First-principles data

r2SCAN+D3(BJ) run on 2H-tungsten diselenide [P6_3/mmc] (remark: without LO-TO splitting) finished: highest zone-center phonon frequency = 311 cm-1; vs expt.: highest zone-centre phonon = 310 cm⁻¹ (resonant Raman scattering)
PET-OMAD-S (machine-learned potential) run on zircon-type BNbO4 finished: elastic constant C44 = 144.8 GPa, Poisson's ratio (Hill average) = 0.272, longitudinal speed of sound in a polycrystal = 9.204 km/s, transverse speed of sound in a polycrystal = 5.153 km/s, elastic Debye temperature = 825.7 K